Heusler TiPd2Al (space group Fm-3m), Hf substituting for Ti, 1 in 8 by BEEF-vdW → electronic DOS in a window of about ±0.4 eV centered on the Fermi energy 0.758 states/eV per atom
Na3HClF (space group No. 12) by SevenNet-l3i5 (machine-learned potential) → bulk elastic modulus 24 GPa
Pt3Hf2Mg2 (space group No. 8) by PET-MAD-S 1.6 (machine-learned potential) → volume 18.5 Å³ per atom
B8P2As2Bi3Sb (space group No. 6) by HSE06 hybrid DFT → volume 15.9 Å³ per atom
TiCdTeO6 (space group No. 149) by DFT (PBEsol) → C33 132.7 GPa, C44 33.98 GPa, Poisson's ratio (Hill) 0.330, longitudinal wave velocity of the polycrystalline aggregate 5.671 km s⁻¹, aggregate shear-wave velocity V_S 2.855 km s⁻¹, θ_D^el 413.1 K
SnCa2S4 (space group No. 40), neutral antisite Sn on the Ca sublattice (8-fold site), 28 atoms per supercell, pure elements as reference by PBEsol+D3(BJ) (remark: doubtful: it includes the strain energy of another functional's geometry) → defect formation enthalpy ΔH_f 3.61 eV
Hf2IrAl3 (space group R-3m) by optB88-vdW → electronic DOS in a window of about ±0.4 eV centered on the Fermi energy 0.656 states/eV per atom
Ir8Fe (110) surface (space group No. 139), 11.4 Å thick by HSE06 hybrid DFT → net spin moment 0.43 Bohr magnetons per atom
Ag4AuPd (space group No. 12), neutral missing Ag atom (next to 7 Ag, 2 Au and 3 Pd), 36 atoms per supercell by DFT-LDA → electronic DOS in a window of about ±0.4 eV centered on the Fermi energy 0.283 states/eV per atom
PtCu3RuTa (space group No. 160) by r2SCAN meta-GGA (remark: doubtful: the cell and its end members may not have kept one structure) → formation energy referenced to the F-43m phases of TaRuCu4 and TaRuPt4 -42.16 meV per atom
HfZrCN (space group P3m1), (11-20) surface, 4.8 Å film by HSE06 hybrid DFT → calculated band gap 0.00 eV
Ni5CoNb5Ti (space group No. 44) by r2SCAN meta-GGA → average distance from Ni to its 13 nearest neighbors 2.755 Å
MnY2Si2 (space group No. 12), neutral missing Si atom (next to 3 Mn, 1 Si and 5 Y), 30 atoms per supercell by HSE03 → electronic DOS in a window of about ±0.4 eV centered on the Fermi energy 0.413 states/eV per atom, cell spin magnetic moment 0.054 μB, maximum local spin moment 3.988 μB
InTi4GeC2 (11-20) surface (space group No. 187), 7.7 Å thick by r2SCAN meta-GGA → vacuum work function 3.43 eV
TlFe2S2 (100) surface (space group No. 139), 5.4 Å thick by DFT (PBEsol) (remark: doubtful) → electronic DOS in a window of about ±0.2 eV centered on the Fermi energy 0.650 states/eV per atom, spin polarization near E_F -44.54 %, maximum local spin moment 1.635 μB
BiPd5Mg4 (space group No. 123) by DFT (PBEsol) → C33 150.8 GPa, C44 49.23 GPa, Poisson's ratio (Hill) 0.376
SnCuPd2 (space group No. 123), neutral missing Cu atom, 32 atoms per supercell, pure elements as reference by r2SCAN meta-GGA → defect formation enthalpy ΔH_f 0.42 eV
wolframite-type magnesium tungstate, Sr at the Mg position, 1 of 4 replaced by HSE06 hybrid DFT → calculated largest spacing between adjacent energy levels near the Fermi level 4.971 eV, calculated electronic gap between occupied and empty levels 4.971 eV [lab value: MgWO4 (P2/c): optical gap 4.17 eV (at an unstated temperature, by ultraviolet–visible spectroscopy, on a sample made by solid-state reaction)]
InCuTiMg, slab model of the (110) surface, ≈11 Å thick, In → Ga substitution at the outermost In sites by r2SCAN meta-GGA → electronic DOS in a window of about ±0.2 eV centered on the Fermi energy 0.490 states/eV per atom, spin polarization near E_F 11.35 %, maximum local spin moment 0.890 μB
Cu2RhMg3, slab model of the (110) surface, ~9 Å thick by r2SCAN meta-GGA → vacuum work function 4.06 eV
D024 Pt3Ti (space group No. 194), Pd at the Pt position (site 1 of 2), 1 of 24 replaced by r2SCAN meta-GGA → electronic DOS in a window of about ±0.4 eV centered on the Fermi energy 0.486 states/eV per atom
PtPd3Zr3As4 (space group No. 8) by PET-MAD-S 1.6 (machine-learned potential) → volume 20.0 Å³ per atom
AlGa7As7Sb (space group No. 160), neutral missing Ga atom (site 7 of 7), 48 atoms per supercell, pure elements as reference by PET-OMat-S (machine-learned potential) → defect formation enthalpy ΔH_f 2.84 eV
CrMoW2N4 (space group No. 187) by r2SCAN+rVV10 → volume 9.5 Å³ per atom